Task: estimate the PBEsol0 result for rock-salt barium telluride in Fm-3m, no. 225 (+1.2% [001] uniaxial strain).
Answer: theoretical bandgap 2.7 eV

Q: What does PW91 give for Ga$_4$Al$_4$P$_3$As$_5$ in Pm, no. 6?
A: The directionally averaged hole effective mass (harmonic mean) is 0.239 m_0.

Q: What does PBE0@PBE give for Sn$_2$SiGeO$_8$ in Immm, no. 71 (+1% equibiaxial strain in (001))?
A: The theoretical bandgap is 3.3 eV.

Task: estimate the GGA-PBEsol result for GePb$_2$C$_2$ in R3m, no. 160.
Answer: density of electronic states g(E) within roughly 0.2 eV on either side of the Fermi level 0.199 states/eV per atom

Q: What does GGA-PBEsol give for Ga$_4$Al$_3$N$_4$As$_3$ in Cm, no. 8?
A: The formation energy per atom is -0.5 eV/atom.

Q: What does RPBE+D3 give for Li$_3$PS$_4$ (lithium thiophosphate) in I-42m, no. 121 (uniaxial [110] strain of +2%, laterally clamped) (remark: doubtful)?
A: The directionally averaged hole effective mass (harmonic mean) is 1.316 m_0.

Task: estimate the GFN1-xTB (tight binding) result for SnSi4C5 in P3m1 (+2% uniaxial strain along [0001]).
Answer: total energy per atom referenced to zero strain 5.648 meV atom⁻¹ and uniaxial normal stress (compression negative) 7.687 GPa

Q: What does r²SCAN give for Ta3VO10 in Pm (at 10 GPa)?
A: The effective mass of electrons is 2.15 m_0.

Task: estimate the GGA-PBEsol result for cubic hafnium oxide.
Answer: atomic volume 11 Å3/atom
When it is measured, the volume is 11.15 Å³/atom (diffraction).

Task: estimate the GGA-PBEsol result for LaAl3C3 in P63/mmc (+2.4% biaxial strain in the (0001) plane, other dimensions held) (remark: doubtful).
Answer: total energy per atom referenced to zero strain 16.32 meV atom⁻¹

Q: What does PBEsol+U give for K2NiF4-type Eu$_2$TiO$_4$ (remark: doubtful)?
A: The density of electronic states g(E) within roughly 0.2 eV on either side of the Fermi level is 0.173 states/eV per atom and the spin polarization ratio near the Fermi energy is 75.15 %.

Q: What does GGA-PBE give for GeSi$_7$ in P-43m, no. 215 (-2.4% equibiaxial strain in (001))?
A: The theoretical bandgap is 0.2 eV.

Q: What does PET-OMat-S (machine-learned potential) give for BeSc$_3$PS$_4$ in P-43m, no. 215?
A: The bulk modulus K is 76 GPa.

Q: What does r²SCAN give for h-MgO in P63/mmc (+0.75% uniaxial strain along [0001])?
A: The theoretical E$_g$^dir is 3.827 eV.
Experiment gives unstrained MgO (rocksalt, Fm-3m) a band gap of 7.77 eV (300 K).

Q: What does GGA-PBEsol give for C54 titanium disilicide in Fddd, no. 70 (uniaxial [001] strain of +3%, laterally clamped)?
A: The density of electronic states g(E) within roughly 0.2 eV on either side of the Fermi level is 0.398 states/eV per atom.

Task: estimate the GGA-PBEsol result for MgCd2HgTe4 in Pm (-1.5% uniaxial strain along [010]).
Answer: lattice constant a 6.530 angstrom, unit-cell parameter b 4.529 angstrom, cell parameter along the c axis 9.180 angstrom, ρ$_{calc}$ 5.873 g/cm³, average nearest-neighbor distance ⟨d$_{NN}$⟩ 2.796 angstrom and shortest Hg–neighbor distance in the first coordination shell 2.814 angstrom